Computed values

| compound | symmetry | system | theory | remark | result | measured |
|---|---|---|---|---|---|---|
| MnPd4Au | P-1 | - | PBEsol | - | volume per atom 14.8 Å3/atom | - |
| face-centered cubic Xe | - | - | HSE06+D3 | - | calculated bandgap 7.38 eV | band gap 9.3 eV (6 K, Wannier fit to the exciton series in reflectivity) |
| Ti2PSb | No. 194 | +2% axial strain along [11-20] at fixed cross-section | LAK | - | R at 589 nm 42.89 %; refractive index n (λ = 589 nm) 3.379; Im(ñ) at 589 nm 2.119; refractive index n (λ = 193 nm) 1.593; Im(ñ) at 193 nm 2.334 | - |
| KAg3CdC6N6 | No. 149 | - | r2SCAN | - | hole effective mass (harmonic mean over directions) 0.893 m_e | - |
| Zr12Al5GaN6 | P-62m | - | PET-OMat-S (machine-learned potential) | - | volume per atom 16.5 Å3/atom | - |
| NbCrP | No. 189 | - | PBEsol | - | volume per atom 13.1 Å3/atom | - |
| AgAlSe2 | No. 156 | - | r2SCAN | - | hole effective mass (harmonic mean over directions) 0.536 m_e | - |
| Ta3V2CN4 | No. 156 | - | PET-OMat-S (machine-learned potential) | without LO-TO splitting | highest-frequency Γ mode without LO–TO splitting 675 cm^-1 | - |
| SrN6 | P21/m | - | PBEsol | - | crystal density 2.906 g/cm3; average nearest-neighbor distance 1.392 angstrom; a 5.290 angstrom; b-axis lattice constant 4.011 angstrom; unit cell dimension c 9.356 angstrom; conventional unit-cell parameter β 98.81 deg | SrN6 (Fddd): density 2.73 g/cm³ |
| C26H8I2F14N2O4 | No. 2 | - | HSE06+D3(BJ) | - | CBM effective mass 3.44 m_e | - |
| La2MnZnAs2S2 | No. 115 | (100) in-plane biaxial strain of +0.5% | HSE06 | - | net spin moment 0.00 μB/atom | - |
| Fe3Al | No. 225 | +0.75% [110] uniaxial strain | PBEsol+SOC | - | net spin moment 1.45 μB/atom | unstrained Fe3Al (Fm-3m): saturation moment per atom 1.3 μB |